{"formula": "TiTa₂Sr₃O₉", "sg": "P3̄m1", "xc": "SevenNet-l3i5 (machine-learned potential)", "atomic volume [Å³/atom]": 13.1}
{"formula": "TaBaP₂", "sg": "R3̄m", "xc": "SCAN+rVV10", "atomic volume [Å³/atom]": 22.1}
{"formula": "Ti₃Sr₂BaO₉", "sg": "P3̄m1", "xc": "SevenNet-0 (machine-learned potential)", "atomic volume [Å³/atom]": 12.6}
{"formula": "TiTa2Mo", "sg": "Pm-3m", "xc": "PET-MAD-S 1.6 (machine-learned potential)", "atomic volume [Å³/atom]": 17.3}
{"formula": "CoCu₈", "sg": "I4/mmm", "xc": "PET-OMat-S (machine-learned potential)", "atomic volume [Å³/atom]": 11.7}
{"formula": "PbCdP₂", "sg": "P4̄m2", "xc": "rSCAN", "atomic volume [Å³/atom]": 27.0}
{"formula": "S₂As₂O₉", "sg": "P2₁/c", "case": "at 1 gigapascals", "xc": "r2SCAN+D3(BJ)", "atomic volume [Å³/atom]": 13.2, "lab value": "S2As2O9 (P21/c) at ambient pressure: volume = 14.13 Å³/atom (diffraction)"}
{"formula": "GaLaN₂", "sg": "P3₁21", "xc": "PBEsol", "atomic volume [Å³/atom]": 14.9}
{"formula": "CClN", "sg": "R3m", "xc": "HSE06+D3", "atomic volume [Å³/atom]": 21.3, "lab value": "CClN (Pmmn): volume = 21.63 Å³/atom (diffraction)"}
{"formula": "HgLi₂Br₄", "sg": "Aem2", "xc": "PET-OMAD-S (machine-learned potential)", "atomic volume [Å³/atom]": 28.4}
{"formula": "Hg3ZnSe3Te", "sg": "Pm", "xc": "r²SCAN", "atomic volume [Å³/atom]": 29.2}
{"formula": "CdInZr₄C₂", "sg": "P6̄m2", "xc": "PBEsol", "atomic volume [Å³/atom]": 17.9}